Simulation summary

formula & space group & case & theory & result & lab value \\
\hline
Zr3CN & R3m & - & DFT-LDA & lattice constant a 3.265 Å; lattice constant c 23.43 Å; density 6.901 g/cm³; mean distance to the nearest neighbour 2.246 Å; mean distance from Zr to its 3 nearest neighbours 2.257 Å & - \\
Al$_{2}$NP & P3m1 & - & GGA-PBE & lattice constant a 3.486 Å; lattice constant c 5.797 Å; density 2.694 g/cm³; mean distance to the nearest neighbour 2.037 Å; mean distance from Al to its nearest neighbour 1.989 Å & - \\
WS$_{2}$ & - & free-standing 2D crystal, two monolayers stacked with a 180° twist, sulfur over hollow sites & PBE+D3(BJ) & lattice constant a 3.158 Å; mean distance to the nearest neighbour 2.409 Å; height between the outermost atoms 9.298 Å; spacing of the two layers' centres 6.146 Å & - \\
BiSbSe$_{3}$ & - & free-standing 2D crystal, parallel-stacked bilayer, Se on top of Se & PBE+D3(BJ) & lattice constant a 4.060 Å; mean distance to the nearest neighbour 2.859 Å; height between the outermost atoms 17.43 Å; spacing of the two layers' centres 10.46 Å & - \\
WTaS$_{2}$Se$_{2}$ & Pm & - & r2SCAN+D3(BJ) & lattice constant a 5.747 Å; lattice constant b 3.317 Å; lattice constant c 6.551 Å; density 8.098 g/cm³; mean distance to the nearest neighbour 2.462 Å; β of the conventional cell 105.5 ° & - \\
WSe2 & - & sheet, two layers, turned 180°, Se over Se & PBE+D3(BJ) & lattice constant a 3.280 Å; mean distance to the nearest neighbour 2.536 Å; height between the outermost atoms 10.36 Å; spacing of the two layers' centres 6.988 Å & - \\
InBiPBr & - & sheet, two layers, turned 180°, Bi over In & PBE+D3(BJ) & lattice constant a 3.997 Å; mean distance to the nearest neighbour 2.837 Å; height between the outermost atoms 13.07 Å; spacing of the two layers' centres 7.988 Å & - \\
TaS$_{2}$ & - & free-standing 2D crystal, parallel-stacked bilayer, S on top of S & PBE+D3(BJ) & lattice constant a 3.307 Å; mean distance to the nearest neighbour 2.470 Å; height between the outermost atoms 9.623 Å; spacing of the two layers' centres 6.480 Å & - \\
NiAs-type MoN & - & - & GGA-PBE & lattice constant a 2.858 Å; lattice constant c 5.689 Å; density 9.074 g/cm³; mean distance to the nearest neighbour 2.178 Å; mean distance from Mo to its 6 nearest neighbours 2.178 Å & MoN (hexagonal): density 9.2 g/cm³ (298 K) \\
CuNiMn$_{2}$Sb$_{2}$ & P$\bar{4}$m2 & - & GGA-PBEsol & lattice constant a 4.165 Å; lattice constant c 5.945 Å; density 7.660 g/cm³; mean distance to the nearest neighbour 2.543 Å; mean distance from Sb to its 10 nearest neighbours 2.796 Å & - \\
WSeTe & P$\bar{6}$m2 & - & PBE+D3(BJ) & lattice constant a 3.386 Å; lattice constant c 13.28 Å; density 9.838 g/cm³; mean distance to the nearest neighbour 2.633 Å; mean distance from W to its 6 nearest neighbours 2.633 Å & - \\
PbTlI$_{3}$ & Cmcm & - & r2SCAN meta-GGA & lattice constant a 4.662 Å; lattice constant b 15.23 Å; lattice constant c 11.90 Å; density 6.227 g/cm³; mean distance to the nearest neighbour 3.285 Å; mean distance from Tl to its 8 nearest neighbours 3.702 Å & a = 4.622, b = 14.871, c = 11.814 Å (295 K, powder X-ray diffraction, on the paper's own axes), density 6.39 g/cm³ (single crystal) \\
GeBi$_{2}$Te$_{4}$ & - & free-standing 2D crystal, parallel-stacked bilayer, Te on top of Te & rev-vdW-DF2 & lattice constant a 4.309 Å; mean distance to the nearest neighbour 3.031 Å; height between the outermost atoms 26.54 Å; spacing of the two layers' centres 15.22 Å & - \\
Ni$_{2}$BaP$_{2}$ & I4/mmm & - & GGA-PBE & lattice constant a 3.953 Å; lattice constant c 11.97 Å; density 5.622 g/cm³; mean distance to the nearest neighbour 2.480 Å; mean distance from P to its 4 nearest neighbours 2.254 Å & a = 3.947, c = 11.82 Å \\
GaCBr & - & sheet, two layers, parallel, Br over Br & PBE+D3(BJ) & lattice constant a 3.409 Å; mean distance to the nearest neighbour 2.073 Å; height between the outermost atoms 17.56 Å; spacing of the two layers' centres 10.62 Å & - \\
ScSbSe$_{2}$Te & - & free-standing 2D crystal & PBE+D3(BJ) & lattice constant a 3.990 Å; mean distance to the nearest neighbour 2.805 Å; height between the outermost atoms 6.773 Å & - \\
NbTiZrN$_{3}$ & P3m1 & - & GGA-PBEsol & lattice constant a 3.098 Å; lattice constant c 7.590 Å; density 7.213 g/cm³; mean distance to the nearest neighbour 2.170 Å; mean distance from Zr to its 6 nearest neighbours 2.241 Å & - \\
HfSeTe & - & free-standing 2D crystal, bilayer, parallel stacking, Te over Hf & PBE+D3(BJ) & lattice constant a 3.806 Å; mean distance to the nearest neighbour 2.738 Å; height between the outermost atoms 9.940 Å; spacing of the two layers' centres 6.561 Å & - \\
MoSeTe & - & free-standing 2D crystal, 2L, θ = 180°, Se atop Mo & PBE+D3(BJ) & lattice constant a 3.389 Å; mean distance to the nearest neighbour 2.599 Å; height between the outermost atoms 10.11 Å; spacing of the two layers' centres 6.613 Å & - \\
Al$_{2}$ZnS$_{4}$ & - & free-standing 2D crystal, bilayer, one layer rotated by 180°, S directly above S & PBE+D3(BJ) & lattice constant a 3.627 Å; mean distance to the nearest neighbour 2.277 Å; height between the outermost atoms 21.46 Å; spacing of the two layers' centres 12.44 Å & - \\
HfTiN2 & P-3m1 & - & GGA-PBE & lattice constant a 3.077 Å; lattice constant c 5.414 Å; density 9.517 g/cm³; mean distance to the nearest neighbour 2.216 Å; mean distance from Ti to its 6 nearest neighbours 2.199 Å & - \\
TiSSe & - & free-standing 2D crystal & PBE+D3(BJ) & lattice constant a 3.425 Å; mean distance to the nearest neighbour 2.456 Å; height between the outermost atoms 2.998 Å & - \\
In$_{3}$PAsSb & Imm2 & - & r2SCAN meta-GGA & lattice constant a 4.381 Å; lattice constant b 4.381 Å; lattice constant c 18.53 Å; density 5.342 g/cm³; mean distance to the nearest neighbour 2.651 Å; mean distance from In to its 4 nearest neighbours 2.682 Å & - \\
PtTe & - & sheet, two layers, parallel, Te over Pt & rev-vdW-DF2 & lattice constant a 3.960 Å; mean distance to the nearest neighbour 2.636 Å; height between the outermost atoms 11.28 Å; spacing of the two layers' centres 7.214 Å & - \\